Crystal & Symmetry & Case & Theory & Remark & Magnetization M [μB per atom] & lab value \\
\hline
TiCo4Pt & F-43m & - & r2SCAN+SOC & doubtful & 1.1 & - \\
NiRe$_{2}$O$_{8}$ & #164 & - & HSE06 & - & 0.2 & - \\
Fe$_{5}$Ir & #65 & - & HSE06 & - & 2.6 & - \\
Co$_{4}$Rh & #87 & under biaxial strain of +2% in the (001) plane & PBEsol & - & 1.5 & - \\
L12 TiCo$_{3}$ & #221 & under biaxial strain of -3.6% in the (111) plane & r2SCAN+SOC & doubtful & 0.7 & - \\
MnSnF$_{6}$ & #2 & in the unit cell of CuSnF$_{6}$ & SCAN+rVV10 & - & 0.6 & - \\
CoPtCu10 & C2/m & at 3 GPa & PBEsol & - & 0.1 & - \\
Cu2SiO4 & I-42d & -0.8% biaxial strain in the (001) plane & PBEsol & - & 0.2 & - \\
Na$_{2}$Rh & #225 & P = 3 GPa & SCAN & - & 0.3 & - \\
InGeCrF$_{6}$ & #143 & +1.5% [11$\bar{2}$0] uniaxial strain & LDA & - & 0.3 & - \\
Fe$_{5}$Ge & #164 & - & revTPSS & - & 1.9 & - \\
Ti$_{3}$Rh & #225 & - & LDA & not the ground state & 0.0 & - \\
CuCd$_{2}$As$_{2}$O$_{8}$ & #2 & - & PBEsol+SOC & - & 0.1 & - \\
AlNiF$_{6}$ & #148 & in the unit cell of CrNiF$_{6}$ & r²SCAN & doubtful: two programs disagree under PBEsol & 0.4 & - \\
TiAu2 & I4/mmm & - & TM & - & 0.1 & - \\
MgMnPt$_{2}$ & #47 & P = 3 GPa & LDA (VWN) & - & 0.0 & - \\
ZrMoSi6 & P4/mmm & on the lattice of ZrMoAl6 & LDA & - & 0.0 & - \\
MnFeNiGa & #216 & - & r²SCAN & - & 1.0 & saturation moment per atom 0.8625 μB (5 K, SQUID magnetometry) \\
Co$_{4}$Pd$_{3}$Pt & #139 & - & PBEsol & - & 1.1 & - \\
Pt$_{2}$CoAl & #123 & - & HSE06 & - & 0.5 & - \\
Ni₃AgN & Pm-3m & +3% (001) biaxial strain & PBEsol & - & 0.1 & - \\
MnSnNi$_{10}$ & #12 & - & r2SCAN+rVV10 & - & 0.8 & - \\
Gd$_{2}$CoIr$_{5}$Pt$_{4}$ & #71 & - & HSE06 & doubtful: the cell isn't fully relaxed & 1.3 & - \\
EuSrSb$_{2}$As$_{2}$ & #6 & - & r²SCAN & - & 1.1 & - \\